DFT results

* Bi1 Cr7 O12 in C2/m: PBE+U cell parameter a 10.48 Å, lattice constant b 7.510 Å, unit-cell parameter c 7.481 Å, β angle of the conventional unit cell 133.9 degrees
* orthorhombic Mo$_2$C, +0.5% biaxial strain in the (100) plane: OFR2 DOS near E$_F$ (about ±0.4 eV) 0.570 states/eV per atom
* Co1 Mn1 Zn2 in P4/mmm: rVV10 cell volume per atom 13.0 Å³ per atom
* Cl1 F1 N4 Sr4 in C2: HSE DOS near E$_F$ (about ±0.2 eV) 0.154 states/eV per atom
* vacancy-ordered double perovskite cesium hexachloroplatinate, -0.8% [110] uniaxial strain: GW (G0W0@r2SCAN) calculated minimum vertical band gap 4.527 eV; vs measured: unstrained Cs2PtCl6 (Fm-3m): optical gap = 2.16 eV (powder)
* Cu5 Ni1 Rh4 in P3m1, -0.5% biaxial strain in the (0001) plane: HSE magnetic moment per atom 0.21 Bohr magnetons per atom
* Ca2 O7 Sb2 in P2$_1$: r2SCAN+D3(BJ)-ATM (remark: doubtful) low-frequency dielectric constant 15.9
* As3 Ba2 Pd2 Pt2 in I$\bar{4}$m2: r²SCAN elastic stiffness constant C$_{33}$ 158.9 GPa, elastic stiffness constant C$_{44}$ 38.23 GPa, Poisson's ratio (Voigt–Reuss–Hill average) 0.327, isotropic aggregate V$_P$ 3.958 km/s, polycrystalline transverse sound velocity 2.006 km/s, Debye temperature from elastic constants 238.4 K